{"compound": "Hf", "space_group": "Fm-3m", "method": "GGA-PBEsol", "bulk modulus [GPa]": 109, "observed": "Hf (hcp, P63/mmc): bulk modulus 109 GPa (polycrystal, 298 K)"}
{"compound": "GaAl2P2As", "space_group": "P3m1", "system": "+1% biaxial strain in the (0001) plane", "method": "PET-MAD-S 1.6 (machine-learned potential)", "volume [Å³/atom]": 21.6}
{"compound": "sphalerite (zinc sulphide)", "system": "-1% uniaxial strain along [110]", "method": "GGA-PBEsol", "electron effective mass [m_e]": 0.17, "observed": "unstrained ZnS (zincblende, F-43m): electron mass 0.34 m_e (average mass at zone centre)"}
{"compound": "SrCa2NSb", "space_group": "P4/mmm", "method": "GGA-PBEsol", "bulk modulus [GPa]": 58}
{"compound": "AlB2N2P", "space_group": "P3m1", "method": "BLYP", "volume [Å³/atom]": 10.1}
{"compound": "AlBN2", "space_group": "P-4m2", "method": "DFT-LDA", "remark": "doubtful: it includes the strain energy of another functional's geometry", "energy of mixing from BN and AlN in the F-43m structure [meV/atom]": 338.1}
{"compound": "BeAu", "space_group": "Pm-3m", "method": "WC", "density of states within about 0.2 eV of the Fermi level [states/eV per atom]": 0.233, "mean Fermi velocity [10⁵ m/s]": 13.19}
{"compound": "RbKTe", "space_group": "F-43m", "method": "GGA-PBE", "electron effective mass [m_e]": 0.30}
{"compound": "Zr2NbCN2", "space_group": "I4mm", "method": "GGA-PBEsol", "remark": "without LO-TO splitting", "highest zone-center phonon [cm-1]": 603}
{"compound": "Sr3PbSe4", "space_group": "Pm-3m", "method": "GGA-PBEsol", "density [g/cm³]": 5.538, "mean distance to the nearest neighbour [Å]": 3.088, "lattice constant a [Å]": 6.177, "mean distance from Sr to its 6 nearest neighbours [Å]": 3.088, "mean distance from Pb to its 6 nearest neighbours [Å]": 3.088}
{"compound": "LiAsH6", "space_group": "R-3", "method": "GGA-PBEsol", "volume [Å³/atom]": 8.1}
{"compound": "Al3GaN4", "space_group": "P-4m2", "method": "PET-OMAD-S (machine-learned potential)", "elastic constant C44 [GPa]": 157.6, "Poisson's ratio (Hill average)": 0.257, "Vickers hardness (empirical estimate) [GPa]": 16.68, "longitudinal speed of sound in a polycrystal [km/s]": 9.187, "transverse speed of sound in a polycrystal [km/s]": 5.252, "elastic Debye temperature [K]": 788.2}
{"compound": "D022 NbGa3", "system": "+1.5% biaxial strain in the (001) plane", "method": "r²SCAN", "resistivity times mean free path, ρλ (along c) [10⁻¹⁶ Ω m²]": 43.69, "energy relative to the unstrained cell [meV/atom]": 7.232, "mean in-plane stress, positive in tension [GPa]": 4.749}
{"compound": "AuIn2", "space_group": "Fm-3m", "system": "-0.8% biaxial strain in the (001) plane", "method": "PBE+D3", "volume [Å³/atom]": 23.8, "observed": "unstrained AuIn2 (Fm-3m): volume 22.91 Å³/atom (diffraction)"}
{"compound": "ZrTaCu2", "space_group": "P-6m2", "method": "PET-OMAD-S (machine-learned potential)", "remark": "without LO-TO splitting", "highest zone-center phonon [cm-1]": 212}
{"compound": "TiW2", "space_group": "I4/mmm", "method": "GGA-PBEsol", "volume [Å³/atom]": 15.6}